Calculated properties

With DFT (PBEsol), we obtain for a (001) slab of Pb₄SSe₂Te [C2/m] (14.2 Å film) a calculated bandgap energy of 1.0 eV.
With PET-OMat-S (machine-learned potential), we obtain for a (100) slab of Cd₃Zn₂Se₂Te₃ [Imm2] (8.7 Å film) a surface energy of 0.2 J/m^2.
With r2SCAN meta-GGA, we obtain for a (100) slab of BaScP [P4/nmm] (10.5 Å film) a surface energy of 0.8 J/m^2.
With r2SCAN meta-GGA, we obtain for neutral V_H in Ca₅Sn₃H [Fmmm] (36-atom cell) an electronic density of states near the Fermi level (within about 0.4 eV) of 0.444 states/eV per atom.
With HSE06 hybrid DFT, we obtain for a (100) slab of LaAg₂Si₂ [I4/mmm] (4.3 Å film) a work function φ of 3.7 eV.
Calculations on Mo_V in Sc₃VO₇ [C222₁] (1 in 4) with DFT-LDA yield a total magnetization of the cell of 1 μB and a largest local spin magnetic moment μ_spin of 0.446 μB.
With HISS, we obtain for Ge_Bi in Zn₂BiVO₆ [P1̄] (1 in 4) a calculated maximum bandgap in the neighbourhood of the Fermi energy of 2.849 eV, a calculated gap between the highest occupied and lowest unoccupied levels of 2.849 eV, a total magnetization of the cell of 1 μB and a largest local spin magnetic moment μ_spin of 0.173 μB. In experiments on undoped Zn2BiVO6 (P-1), the band gap is 2.4 eV (powder, diffuse reflectance).
With r2SCAN meta-GGA, we obtain for stannite Cu₂CdSiTe₄ [I4̄2m] a length of lattice vector a of 6.150 angstrom and a lattice parameter c of 11.85 angstrom. Measurements on it find a = 6.12, c = 11.79 Å (tetragonal).
Calculations on Mo2RhNi [I4/mmm] with MACE-MPA-0 (machine-learned potential) (remark: without LO-TO splitting) yield a highest Γ-point phonon frequency of 198 1/cm.
Calculations on Zr2Sn [Pnma] with r2SCAN meta-GGA yield a formation energy per atom of -0.5 eV per atom.
With r2SCAN meta-GGA, we obtain for neutral V_Al in ordered Al₀.₅Ga₀.₅ [R3̄m] (under -1.5% of biaxial strain in the (0001) plane ({111} on the underlying cubic axes), 32-atom cell) (remark: doubtful) an electronic density of states near the Fermi level (within about 0.4 eV) of 0.316 states/eV per atom.
With HSE06 hybrid DFT, we obtain for a (112̄0) slab of CaMg₂AsSb [P3m1] (6.7 Å film) a surface energy of 0.8 J/m^2.
With DFT (PBEsol), we obtain for In_Ni in NiB [Cmcm] (1 in 12) an electronic density of states near the Fermi level (within about 0.4 eV) of 0.402 states/eV per atom.
Calculations on a neutral As-on-Cu antisite (4-fold site) in Ba2MgCu3As4 [P-4m2] (30-atom cell) with DFT (PBEsol) yield an electronic density of states near the Fermi level (within about 0.4 eV) of 0.240 states/eV per atom.
Calculations on Sc₂Pd₃Sn₂ [R3m] with DFT (PBEsol) yield an electronic density of states near the Fermi level (within about 0.4 eV) of 0.590 states/eV per atom.
Calculations on an atomically thin sheet of CaHI [P4/nmm] (2 layers) with PBEsol+D3(BJ) yield an electron affinity of 2.9 eV.
Calculations on a (101̄0) slab of Pd₂AuTe₆ [P3̄1m] (12.3 Å film) with DFT (PBEsol) yield a surface energy of 0.8 J/m^2.
With r²SCAN+SOC, we obtain for a (112̄0) slab of Y₅N [R3̄m] (3.5 Å film) (remark: doubtful: it includes the strain energy of another functional's geometry) a surface energy of 1.1 J/m^2.
Calculations on a (112̄0) slab of ordered Mg₀.₅Cd₀.₅Te [R3m] (11.4 Å film) with mBEEF yield an ionization potential of 5.9 eV.
Calculations on S_F (next to 1 Sn) in Rb₂PbSnF₆ [R3] (1 in 24) with DFT-LDA yield a calculated maximum bandgap in the neighbourhood of the Fermi energy of 1.452 eV and a calculated gap between the highest occupied and lowest unoccupied levels of 0.000 eV.
With DFT-LDA, we obtain for chalcopyrite-type ZnGeP₂ a volume of 19 Å^3/atom. Measurements on it find a volume of 20.05 Å³/atom (diffraction).
With GFN1-xTB (tight binding), we obtain for P_Se (next to 1 Ti and 2 W) in W₂TiMoSe₈ [Pmm2] (1 in 16) (remark: doubtful: the cell isn't fully relaxed) an electronic density of states near the Fermi level (within about 0.4 eV) of 0.396 states/eV per atom.
Calculations on Zr₄FeAg [P4/mcc] with PET-OMat-S (machine-learned potential) yield a single-crystal elastic constant C44 of 30.45 GPa, a Poisson's ratio (Voigt–Reuss–Hill average) of 0.380, a longitudinal wave velocity of the polycrystalline aggregate of 4.251 km/s, a polycrystalline transverse sound velocity of 1.867 km/s and a θ_D^el of 230.4 K.
With PBEsol+DMFT, we obtain for Mg2NiO4 [Imma] a max. long-lived d moment (PM state) of 0.000 μB and a largest equal-time local magnetic moment of any d shell of 1.177 μB.
With r2SCAN meta-GGA, we obtain for a (100) slab of La₃B₄ [Immm] (7.9 Å film) a ⟨d_NN⟩ of 2.061 angstrom, a separation of the film's two opposite outermost atomic planes of 7.281 angstrom and a shortest interatomic distance of 1.557 angstrom.
Calculations on SrPtCuGa₂ [P4/nmm] with vdW-DF3-opt1 yield an electronic density of states near the Fermi level (within about 0.4 eV) of 0.461 states/eV per atom.
Calculations on FeCo5 [P4/mmm] with PET-OMat-S (machine-learned potential) yield a volume of 11 Å^3/atom.
Calculations on Ga₂BN₂P [Imm2] with DSH yield a calculated bandgap energy of 2.3 eV.
With HISS, we obtain for a neutral S vacancy in Sc3S2 [R-3m] (35-atom cell) an electronic density of states near the Fermi level (within about 0.4 eV) of 0.563 states/eV per atom.
Calculations on neutral V_N (site 2 of 3) in ordered Zr₀.₁₂₅Ti₀.₈₇₅N [Cmmm] (32-atom cell) with N12 yield an electronic density of states near the Fermi level (within about 0.4 eV) of 0.452 states/eV per atom.
Calculations on Mg_Sc (12-fold site) in Sc₅Pd₄Si₆ [C2/m] (1 in 10) with r2SCAN meta-GGA yield an electronic density of states near the Fermi level (within about 0.4 eV) of 0.324 states/eV per atom.
With B3LYP, we obtain for ScInSi₂O₇ [C2] a calculated bandgap energy of 5.8 eV.